Simulation summary

Compound  Symmetry  System  Functional  Remark  Result  experimental value
Al2 Rh1 Ru1  No. 123  (110) face, d_slab = 4.2 Å  DFT-r2SCAN  -  work function 4.79 eV  -
rhombohedral Bi  No. 166  (0001) face, d_slab = 7.8 Å  DFT (LDA)  -  calculated band gap 0.00 eV  bulk Bi (R-3m): smallest direct gap 0.01 eV (0 K, L-point gap of a semimetal, indirect band overlap)
δ-GaSe  No. 186  Fe-on-Ga substitution (FeGa) (site 1 of 4), 4.17% Fe doping  PBE+D3(BJ)  doubtful: the moment doesn't fit the electron count, so bands are partly filled on this k-mesh  net spin moment of the cell 4.125 μB; largest spin moment on one atom 3.115 μB  -
Ge1 Ni2 Pt2 Si3  No. 6  -  DFT-PBE  -  formation energy -0.52 eV/atom  -
Al1 B1 N2  -  (112̄0)-oriented film, roughly 8 Å in thickness, corresponding to a {110} face of the cubic parent  DFT-PBE  -  calculated band gap 2.43 eV  -
Co4 Sc1 Zr1  No. 216  neutral Sc on the Co site (ScCo), 24-atom supercell, referenced to the pure elements  SevenNet-l3i5 (machine-learned potential)  -  formation energy 1.34 eV  -
Ga4 In11 Se12 Si1 Te4  No. 156  -  r2SCAN+D3(BJ)  -  lattice constant a 8.056 Å; lattice constant c 16.85 Å  -
rutile HfO₂  -  (001) face, d_slab = 9.6 Å  WC  -  electron affinity 2.04 eV  HfO2 (phase not stated): electron affinity 2.5 eV
M'-YTaO4  P2/c  -  PW91  doubtful: it includes the strain energy of another functional's geometry  formation energy -3.37 eV/atom  formation enthalpy -2067 kJ/mol (M' monoclinic, powder, 298 K, oxide melt solution calorimetry with literature oxide enthalpies)
Ga8Se7S  P1  neutral Se vacancy (site 6 of 7), 32-atom cell  HSE06@PBE  -  calculated gap between filled and empty levels 0.683 eV  -
BiSbTe3  -  neutral Bi-on-Te antisite (next to 2 Bi and 1 Sb) in a sheet, 20-atom cell  DFT-PBE  doubtful  work function 5.16 eV  -
Bi1 In1 Ni6 Sb1 Sn1  No. 25  -  DFT-r2SCAN  -  density of states within about 0.4 eV of the Fermi level 0.500 states/eV per atom  -
Al4 Sr1  No. 139  neutral Sr vacancy (VSr), Sr-rich limit, 25-atom supercell  WC  doubtful: it includes the strain energy of another functional's geometry  formation energy 3.07 eV  -
Al3 Ga1 In1 Sb5  No. 8  -  DFT-r2SCAN  -  hole mass (harmonic mean over directions) 0.159 m_e; energy of mixing from GaAl4Sb5 and GaIn4Sb5 in the Imm2 structure 3.545 meV/atom  -
Si1 Ti1  No. 65  Ge-on-Si substitution (GeSi), 6.25% Ge doping  DFT-PBEsol  -  lattice constant a 3.608 Å; lattice constant b 4.163 Å; lattice constant c 3.788 Å; mean distance from the doped site to its 12 nearest neighbours 2.756 Å; change in volume per atom 0.695 %  -
orthorhombic FeS₂  -  (010) face, d_slab = 13.5 Å  DFT-HSE06  doubtful  electron affinity 4.44 eV  -